Task: estimate the MS2 result for B2 MgY (Pm-3m, No. 221).
Answer: bulk modulus 46 GPa
In the lab, it shows a bulk modulus of 42 GPa (Voigt average from measured stiffnesses).

Task: estimate the revPBE result for CuH (P63mc).
Answer: bulk modulus 101 GPa
Experimentally, CuH (P63mc) has a bulk modulus of 72.5 GPa (298 K, DAC XRD compression).

Q: What does DFT-LDA give for skutterudite CeRu4Sb12?
A: The bulk modulus is 113 GPa.
As measured, it has a bulk modulus of 96.6 GPa (filled skutterudite, single crystal, 4.2 K, ultrasonic phase comparison).

Q: What does BEEF-vdW give for H4Mg10O18Si3 (Pnn2, No. 34)?
A: The bulk modulus is 134 GPa.
Experiment gives H4Mg10O18Si3 (superhydrous phase B, Pnnm) a bulk modulus of 132.2 GPa (300 K, Birch-Murnaghan fit, pressure derivative fixed at 5.8, in situ X-ray diffraction).

Task: estimate the r2SCAN+U result for brownmillerite dicalcium ferrite.
Answer: bulk modulus 138 GPa

Q: What does DFT (PBE) give for zinc-blende cadmium(II) selenide (F-43m, No. 216)?
A: The bulk modulus is 45 GPa.
In experiments on CdSe (P63mc), the bulk modulus is 53 GPa.

Task: estimate the HSEsol result for γ-CuBr (F-43m).
Answer: bulk modulus 50 GPa
In the lab, it shows a bulk modulus of 36.6 GPa (powder, high-pressure neutron diffraction).

Q: What does vdW-DF3-opt2 give for thenardite-type cadmium orthosilicate?
A: The bulk modulus is 122 GPa.
Measurements on it find a bulk modulus of 119.5 GPa (thenardite structure, high-pressure structure refinement).

Q: What does RPBE give for Cu (Fm-3m)?
A: The bulk modulus is 125 GPa.
As measured, Cu (Fm-3m) has a bulk modulus of 137 GPa (fcc, 298 K).

Q: What does r2SCANh give for As2In2Sr (P63/mmc, No. 194)?
A: The bulk modulus is 52 GPa.

Task: estimate the PBE0 result for rock-salt lithium fluoride.
Answer: bulk modulus 74 GPa
As measured, it has a bulk modulus of 65 GPa.

Q: What does AM05, Reuss's bound, as under hydrostatic pressure give for siderite (iron(II) carbonate)?
A: The bulk modulus is 111 GPa.
Measurements on it find a bulk modulus of 117 GPa.